lonsdaleite (C) (P63/mmc): theory against experiment

Volume. Calculations give 5.718 Å³/atom with SevenNet-l3i5 (machine-learned potential), 5.631 Å³/atom with GGA-PBEsol, 5.759 Å³/atom with WC, 5.717 Å³/atom with AM05, 5.652 Å³/atom with PET-MAD-S 1.6 (machine-learned potential), 5.673 Å³/atom with LCBOP (force field), 5.711 Å³/atom with GGA-PBE, 5.596 Å³/atom with HSE06 hybrid DFT, 5.62 Å³/atom with r2SCAN+D3, 5.751 Å³/atom with SCC-DFTB+LJ (tight binding), 5.652 Å³/atom with r2SCAN+rVV10, 5.625 Å³/atom with AIREBO (force field), 5.67 Å³/atom with r2SCAN meta-GGA and 5.534 Å³/atom with DFT-LDA. In the lab it is 5.56 Å³/atom (diffraction).

Lattice constant c. Calculations give 4.162 Å with GGA-PBEsol, 4.172 Å with r2SCAN meta-GGA, 4.144 Å with DFT-LDA, 4.183 Å with rev-vdW-DF2, 4.181 Å with GGA-PBE and 4.152 Å with HSE06 hybrid DFT. In the lab it is 4.183 Å (polycrystal, XRD Rietveld refinement), 4.144 Å (diffraction) and 4.178 Å (polycrystal, XRD).

Lattice constant a. Calculations give 2.5 Å with GGA-PBEsol, 2.505 Å with r2SCAN meta-GGA, 2.488 Å with DFT-LDA, 2.495 Å with HSE06 hybrid DFT, 2.512 Å with GGA-PBE and 2.512 Å with rev-vdW-DF2. Experiment gives 2.518 Å (polycrystal, XRD Rietveld refinement), 2.49 Å (diffraction), 2.52 Å (diffraction) and 2.518 Å (polycrystal, XRD).